Calculated properties

revPBE predicts that a two-dimensional (2D) nanosheet of cobalt bromide has a magnetic moment of 1.0 μB per atom.

DFT-r2SCAN gives Li2Tl3VF9 (lithium thallium vanadium fluoride) [Pmc2_1, orthorhombic] a magnetic moment of 0.1 μB per atom.

DFT-PBEsol predicts that intermetallic TiNbCu3 [I4mm, tetragonal] ((001) in-plane biaxial strain of +1.5%, no out-of-plane cell relaxation) has a magnetic moment of 0.0 μB per atom.

DFT-PBEsol gives Fe2PtNi [Pmmm] (+1% biaxial strain in the (001) plane) a magnetic moment of 1.6 μB per atom.

DFT-r2SCAN gives intermetallic CoCu [R-3m, rhombohedral] a magnetic moment of 0.9 μB per atom.

WC gives intermetallic YRu3GaBi [P-6m2, hexagonal] (remark: doubtful) a magnetic moment of 0.0 μB per atom.

PBE+U predicts that LiYMn3O8 (lithium yttrium manganese oxide) [P3m1, trigonal] has a magnetic moment of 0.7 μB per atom.

optB86b-vdW+U gives NiCsP3O9 [R3, rhombohedral] a magnetic moment of 0.1 μB per atom.

DFT-r2SCAN gives V2TaCrC4 (vanadium tantalum chromium carbide) [C2/m, monoclinic] (same cell size and shape as V2TaMoC4) a magnetic moment of 0.2 μB per atom.

PBE+U gives CaYFe4O7 (calcium yttrium iron oxide) [C2, monoclinic] a magnetic moment of 0.0 μB per atom.

LDA+U predicts that GdNi5 [P6/mmm] (+3% uniaxial strain along [11-20]) has a magnetic moment of 1.0 μB per atom. In experiments on unstrained GdNi5 (CaCu5 type, P6/mmm), the saturation moment per atom is 1.02 μB.

DFT-PBE gives iron palladium [R-3m, rhombohedral] (-1% (0001) biaxial strain) a magnetic moment of 1.6 μB per atom. When unstrained Fe0.5Pd0.5 (alloy, Fm-3m) is measured, the saturation moment per atom is 1.604 μB.

DFT (LDA) gives VBrCl [Cm, monoclinic] (P = 2 GPa) a magnetic moment of 0.0 μB per atom.

DFT (LDA) predicts that intermetallic CoNi2Pd [P3m1, trigonal] has a magnetic moment of 0.9 μB per atom.

SCAN gives Bi3FeAl2O9 (bismuth iron aluminum oxide) [P4/mmm, tetragonal] a magnetic moment of 0.3 μB per atom.

DFT-PBE gives bcc iron [Im-3m, cubic] a magnetic moment of 2.2 μB per atom. In experiments on it, the saturation moment per atom is 2.22 μB (from saturation magnetisation).

DFT-PBE predicts that awaruite (FeNi3) has a magnetic moment of 1.2 μB per atom. Measurements on FeNi3 (Pm-3m) find a saturation moment per atom of 1.183 μB (magnetic induction).

BLYP gives Co3Pt2Cu3 [P-4m2] (+0.75% uniaxial strain along [001]) a magnetic moment of 0.7 μB per atom.

WC gives cubic SRO [Pm-3m, cubic] a magnetic moment of 0.3 μB per atom. Experiment gives SrRuO3 (orthorhombic distorted perovskite (GdFeO3 type), Pnma) a saturation moment per atom of 0.28 μB (high-field magnetization).

DFT-r2SCAN predicts that Sr2Fe7F18 [P-1] has a magnetic moment of 0.1 μB per atom.

DFT-r2SCAN gives LaFeAl2O6 (lanthanum iron aluminum oxide) [R32, rhombohedral] (same cell size and shape as LaLuAl2O6) a magnetic moment of 0.5 μB per atom.

DFT-PBE gives VWO5 (vanadium tungsten oxide) [Pmn2_1, orthorhombic] (FM spin arrangement) a magnetic moment of 0.1 μB per atom.

DFT-PBEsol gives SbFeO3 [R3c] (+0.75% shear strain between [11-20] and [0001]) a magnetic moment of 0.0 μB per atom.

revTPSS predicts that YMnSe3 (yttrium manganese selenide) [P6_3/mmc, hexagonal] has a magnetic moment of 0.8 μB per atom.

DFT-PBE gives HfTiNb2O8 [I-42m] a magnetic moment of 0.2 μB per atom.

DFT-r2SCAN gives TiV2RuO6 (titanium vanadium ruthenium oxide) [R3, rhombohedral] a magnetic moment of 0.4 μB per atom.

PBEsol+U predicts that Bi2RuAlO6 (bismuth ruthenium aluminum oxide) [P4/mmm, tetragonal] (P = 8 GPa) has a magnetic moment of 0.1 μB per atom.

DFT-PBEsol predicts that Fe6CoNi5 [P4/mmm] (+3% biaxial strain in the (001) plane) has a magnetic moment of 1.7 μB per atom.

DFT-PBE predicts that CdCoO2 (cadmium cobalt oxide) [P-4m2, tetragonal] (remark: not the ground state) has a magnetic moment of 0.8 μB per atom.

SCAN gives gadolinium oxyselenide [P-3m1, trigonal] (+0.75% strain applied along the [0001] axis) a magnetic moment of 2.8 μB per atom.

DFT-PBEsol predicts that NiMn2S2Se [P3m1, trigonal] (-2% (11-20) biaxial strain) has a magnetic moment of 1.2 μB per atom.

TPSS gives TiAlSb2 (titanium aluminum antimonide) [P-4m2, tetragonal] a magnetic moment of 0.2 μB per atom.